Calculated properties

crystal, space group, system, functional, remark, result, experiment
Ga2Pt3Si4(021) slab, #59, -, r2SCAN, -, surface energy 1.2 J/m^2, -
HgK2Te, #225, -, r²SCAN+rVV10, -, shear elastic modulus 12 GPa; Young's modulus 30 GPa, -
Mg2Ti3N2, P63/mmc, -, r2SCAN, -, bulk modulus K 110 GPa, -
GaSbTe, Pnma, -, r2SCAN, -, magnetization M 0.0 μ_B/atom, -
Zn2V2O7 (zinc pyrovanadate), #2, treated as non-magnetic, r²SCAN+rVV10, -, average volume per atom 12 A^3/atom, Zn2V2O7 (C2/m): volume 12.71 Å³/atom (diffraction)
Mo2Nb10C11, #8, -, r2SCAN, -, average volume per atom 12 A^3/atom, -
CoMnTi(011) slab, #63, -, r2SCAN, -, surface energy 2.5 J/m^2, -
Zr4O6(OH)4·H2O, Cc, -, r2SCAN, -, ε∞ (r2SCAN) 3.76, -
ordered Sc0.25Ga0.75N, #31, -, r2SCAN, -, formation energy per atom -0.9 eV/atom, -
Pd2SbAs2P(010) slab, #29, -, RPBE, -, hydrogen adsorption energy calculated with the RPBE functional -0.13 eV, -
CaMgZnP2, P2/m, -, r2SCAN, -, donor level depth EC − ED (hydrogenic model) 22.5 meV; donor Bohr radius 19.5 Å; static relative permittivity εr screening a point charge 15.7, -
SnCa4As4, #218, -, HSE06, -, computed bandgap 1.3 eV, -
Co35NbY12B24, #65, -, r2SCAN, the magnetic order is undecided, maximum magnetic moment on an individual atom 0.69 Bohr magnetons; saturation magnetisation μ_0M_s 0.02 T; abs(P(EF)) 0.00 %, -
Sc6MgC2O6, #63, -, r2SCAN, -, magnetization M 0.0 μ_B/atom, -
TmMg2, P63/mmc, -, r2SCAN, -, average volume per atom 25 A^3/atom, -
InTaSe2, P-6m2, (0001) surface, r2SCAN, "on the In side of (0001), nearest to In", DFT-r2SCAN energy of side-by-side CO2 dissociation products 0.48 eV, -